Simulation summary

formula & space group & case & method & remark & result & observed \\
\hline
Sn$_4$S$_5$Se$_3$ & Cm, No. 8 & +0.8% uniaxial strain along [100] & DFT (PBEsol) & - & lattice constant a 12.87 Å; b lattice parameter 7.533 Å; cell length c 7.377 Å; mass density 4.930 g/cc; mean nearest-neighbor separation 2.610 Å; smallest first-neighbour distance of tin 2.577 Å & - \\
Ba1 Hf2 O6 Sr1 & Pmm2 & - & MACE-MPA-0 (machine-learned potential) & - & minimum optical phonon frequency ω$_{min}$ at the Γ point (imaginary modes negative) -54.75 1/cm & - \\
Ga$_2$Al$_2$P$_3$As & Amm2, No. 38 & +2.4% uniaxial strain along [010] & HSE06@PBE & - & calculated band gap E$_g$ 1.96 eV & - \\
InI & Pm-3m & - & TPSS & - & average volume per atom 36.3 Å3/atom & InI (Cmcm): volume 37.35 Å³/atom (diffraction) \\
CoCuBC & Amm2 & - & DFT (PBEsol) & - & ΔH$_f$ 0.34 eV/atom & - \\
Pt2NiCu9 & P4/mmm & +1.2% shear strain between [001] and [100] & PET-OMAD-S (machine-learned potential) & - & ΔE vs. the undeformed cell 0.488 meV atom⁻¹; shear stress component 1.093 GPa & - \\
V$_2$WMoS$_8$ & Pmm2, No. 25 & +0.75% biaxial strain in the (010) plane & PBE+D3(BJ) & - & average volume per atom 17.0 Å3/atom & - \\
SnP & I4mm & -1% biaxial strain in the (001) plane & DFT (PBE) & - & strain perpendicular to the (001) plane 0.905 % & - \\
layered hexagonal ScN & - & - & DFT (PBE) & without LO-TO splitting & ω$_{max}$(Γ) 496 1/cm & ScN (Fm-3m): highest zone-centre phonon 340.7 cm⁻¹ (film, spectroscopic ellipsometry) \\
Ni$_3$Ga$_9$Si & P6$_3$/mmc, No. 194 & - & DFT (PBE) & - & magnetization M 0.00 μB per atom & - \\
SnSiGe$_2$ & Cm, No. 8 & - & DFT (LDA) & - & smallest first-neighbour distance of tin 2.567 Å; longest Sn–neighbour distance in the first coordination sphere 2.622 Å & - \\
NbCo$_6$Ge$_6$ & P6/mmm, No. 191 & - & MACE-MPA-0 (machine-learned potential) & - & minimum optical phonon frequency ω$_{min}$ at the Γ point (imaginary modes negative) -38.90 1/cm & - \\